Task: estimate the r²SCAN+D3(BJ)-ATM result for a bismuth-for-gallium substitution in wurtzite GaP (space group P6_3mc) (4.17% Bi doping).
Answer: calculated max. energy gap near EF 0.979 eV and calculated HOMO-LUMO energy gap ΔEHL 0.979 eV
As measured, GaP (P63mc) has a band gap of 2.19 eV (nanostructure, film, 10 K, photoluminescence excitation).

Task: estimate the HSE06 result for a gold-for-zinc substitution in hexagonal ZnTe (space group P6_3mc) (substituted fraction x = 1/18).
Answer: calculated max. energy gap near EF 1.956 eV and calculated HOMO-LUMO energy gap ΔEHL 0.000 eV
When ZnTe (P63mc) is measured, the band gap is 2.3 eV (nanostructure, micro-photoluminescence of single nanowires at room temperature).

Q: What does HSE06+D3(BJ) give for a bromine-for-tellurium substitution in Sb2Se2Te (space group R3m) (substituted fraction x = 1/7)?
A: The calculated max. energy gap near EF is 0.511 eV and the calculated HOMO-LUMO energy gap ΔEHL is 0.000 eV.

Q: What does LDA give for P substituting for S in Zn4STe3 (space group I-42m) (1 in 4)?
A: The calculated max. energy gap near EF is 1.035 eV and the calculated HOMO-LUMO energy gap ΔEHL is 0.000 eV.

Q: What does PBEsol give for Se substituting for Cu in delafossite ScCuO2 (space group R-3m) (1 in 7)?
A: The calculated max. energy gap near EF is 1.688 eV and the calculated HOMO-LUMO energy gap ΔEHL is 0.000 eV.
Measurements on undoped ScCuO2 (3-layer polytype, R-3m) find an optical gap of 3.88 eV (powder, UV-vis absorption spectra).

Q: What does HSE06 give for AgZn2AlS4 (space group I-42m)?
A: The calculated max. energy gap near EF is 3.104 eV and the calculated HOMO-LUMO energy gap ΔEHL is 3.104 eV.

Q: What does HSE06 give for a neutral oxygen vacancy (site 2 of 4) in CuInW2O8 (space group P2) (simulation box of 24 atoms)?
A: The calculated max. energy gap near EF is 1.619 eV and the calculated HOMO-LUMO energy gap ΔEHL is 1.619 eV.

Task: estimate the PBEsol result for a neutral chlorine-on-phosphorus antisite defect in Ba2TlPCl2 (space group P-6m2) (simulation box of 24 atoms).
Answer: calculated max. energy gap near EF 0.661 eV and calculated HOMO-LUMO energy gap ΔEHL 0.051 eV

Task: estimate the r²SCAN+rVV10 result for a germanium-for-gallium substitution in YGaAl2N4 (space group Pm) (substituted fraction x = 1/4).
Answer: calculated max. energy gap near EF 2.250 eV and calculated HOMO-LUMO energy gap ΔEHL 0.000 eV

Task: estimate the PBE0-1/3 result for Li2CoGeS4 (space group Pc).
Answer: calculated max. energy gap near EF 4.625 eV, calculated HOMO-LUMO energy gap ΔEHL 4.625 eV and maximum local spin moment 2.657 Bohr magnetons

Task: estimate the HSE06 result for GaAl3P3Sb (space group R3m).
Answer: calculated max. energy gap near EF 1.211 eV and calculated HOMO-LUMO energy gap ΔEHL 1.211 eV

Q: What does HSEsol give for InGa3BP5 (space group R3m)?
A: The calculated max. energy gap near EF is 0.863 eV and the calculated HOMO-LUMO energy gap ΔEHL is 0.863 eV.

Task: estimate the mBEEF result for Na2MnSiO4 (space group Pc).
Answer: calculated max. energy gap near EF 2.312 eV and calculated HOMO-LUMO energy gap ΔEHL 2.312 eV

Task: estimate the LDA result for a hydrogen-for-oxygen substitution (4-fold site) in pyrochlore-type In2Si2O7 (substituted fraction x = 1/28).
Answer: calculated max. energy gap near EF 2.283 eV and calculated HOMO-LUMO energy gap ΔEHL 0.000 eV

Q: What does r²SCAN0 give for BaAl2O4 (space group P6322)?
A: The calculated max. energy gap near EF is 6.651 eV and the calculated HOMO-LUMO energy gap ΔEHL is 6.651 eV.
Experimentally, BaAl2O4 (P63) has a band gap of 5.8 eV (approximate).

Task: estimate the HSE06 result for Rb6Zn3PTe5 (space group P-1) (dopants far apart).
Answer: calculated max. energy gap near EF 1.260 eV, calculated HOMO-LUMO energy gap ΔEHL 1.020 eV, total spin magnetic moment of the cell 2 Bohr magnetons, maximum local spin moment 0.466 Bohr magnetons and pair association energy (negative favors association) 0.019 eV